Simulation summary

LaS (lanthanum monosulphide) (I4/mmm) was studied in r2SCAN meta-GGA, where its average volume per atom equals 25.5 Å3/atom. As measured, LaS (Fm-3m) has a volume of 25.08 Å³/atom (diffraction).
CuAgCo2 (P1) was studied in DFT (PBEsol), where its average volume per atom equals 12.3 Å3/atom.
PtNiSi2 (Pmn21) was studied in DFT-LDA, where its average volume per atom equals 13.3 Å3/atom.
Al4As3P (P-43m) was studied in RPBE, where its average volume per atom equals 23.3 Å3/atom.
Within DFT (PBE), Zr4Nb2C3N3 (Pm) is found to have an average volume per atom of 12.2 Å3/atom.
wurtzite germanium carbide was studied in DFT (PBEsol), where its average volume per atom equals 11.9 Å3/atom.
Within EAM (force field), Au (gold) is found to have an average volume per atom of 16.9 Å3/atom. In experiments on it, the volume is 16.88 Å³/atom (293 K, diffraction).
Within PBEsol+U, ordered Cd0.75Zn0.25Te (P-43m) is found to have an average volume per atom of 32.7 Å3/atom.
InNi2Sb (Pmn2_1) was studied in SevenNet-0 (machine-learned potential), where its average volume per atom equals 16.6 Å3/atom.
Pd2Ir (Cmmm) was studied in DFT (PBE), where its average volume per atom equals 15.0 Å3/atom.
Y4MgZnSe8 (F-43m) was studied in PET-OMAD-S (machine-learned potential), where its average volume per atom equals 26.8 Å3/atom.
PdSe (palladium monoselenide) (P4_2/m) was studied in PET-OMat-S (machine-learned potential), where its average volume per atom equals 20.5 Å3/atom. Experiment gives PdSe (P42/mbc) a volume of 19.50 Å³/atom (153 K, diffraction).
alpha-quartz germanium(IV) oxide (P3_121) was studied in MACE-MPA-0 (machine-learned potential), where its average volume per atom equals 14.4 Å3/atom. Experiment gives it a volume of 13.53 Å³/atom (diffraction).
Within MACE-MPA-0 (machine-learned potential), YTaO4 (yttrium orthotantalate) (P2_1) is found to have an average volume per atom of 12.3 Å3/atom. Measurements on YTaO4 (P2/c) find a volume of 12.22 Å³/atom (diffraction).
Within DFT (PBEsol), BiSbTe3 (C2/m) (remark: doubtful: it relaxed to a cell whose proportions differ from the given one's by over 8%) is found to have an average volume per atom of 32.2 Å3/atom.
Within MACE-MPA-0+D3(BJ) (machine-learned potential), Hf2TiS6 (C2/m) is found to have an average volume per atom of 20.7 Å3/atom.
BiSbBr6 (C2) was studied in SevenNet-0+D3(BJ) (machine-learned potential), where its average volume per atom equals 33.7 Å3/atom.
Within DFT (PBE), MoTi (Cmmm) is found to have an average volume per atom of 15.9 Å3/atom.
Within DFT (PBEsol), ZrTiO4 (I41/a) is found to have an average volume per atom of 10.6 Å3/atom.
Within DFT (PBEsol), Au2O3 (gold sesquioxide) (Fdd2) is found to have an average volume per atom of 13.1 Å3/atom. Experimentally, it has a volume of 12.95 Å³/atom (diffraction).
PdPtSi2 (Pmn2_1) was studied in PET-OMat-S (machine-learned potential), where its average volume per atom equals 15.2 Å3/atom.
Within MACE-MPA-0 (machine-learned potential), ordered SnZr0.5Ti0.5O3 (R3m) is found to have an average volume per atom of 14.4 Å3/atom.
SiGeN2O (P2_1) was studied in DFT (PBE), where its average volume per atom equals 13.2 Å3/atom.
SbBr3 (R-3) was studied in PBE+D3(BJ), where its average volume per atom equals 33.7 Å3/atom. In experiments on SbBr3 (P212121), the volume is 34.39 Å³/atom (diffraction).
Al4CuMo (I4/mmm) was studied in DFT (PBEsol), where its average volume per atom equals 17.3 Å3/atom.
HfSi2GeO8 (P-1) was studied in SevenNet-0 (machine-learned potential), where its average volume per atom equals 9.5 Å3/atom.
Within PET-OMAD-S (machine-learned potential), Ga4Al2AsN3P2 (C2) is found to have an average volume per atom of 15.3 Å3/atom.
ordered AlSb0.75P0.25 (P-43m) was studied in DFT (PBEsol), where its average volume per atom equals 26.7 Å3/atom.
CoAl (cobalt monoaluminide) (P-6m2) was studied in MEAM (force field), where its average volume per atom equals 13.1 Å3/atom.
ST12 carbon was studied in SCAN, where its average volume per atom equals 5.6 Å3/atom. Experimentally, C (Fd-3m) has a volume of 5.67 Å³/atom (313 K, diffraction).
Within r2SCAN meta-GGA, C40 NbSi2 (P6422) is found to have an average volume per atom of 14.5 Å3/atom. Experimentally, it has a volume of 14.60 Å³/atom (diffraction).
α-gallium sesquioxide was studied in PET-OMat-S (machine-learned potential), where its average volume per atom equals 10.1 Å3/atom. Experimentally, Ga2O3 (C2/m) has a volume of 10.44 Å³/atom (273 K, diffraction).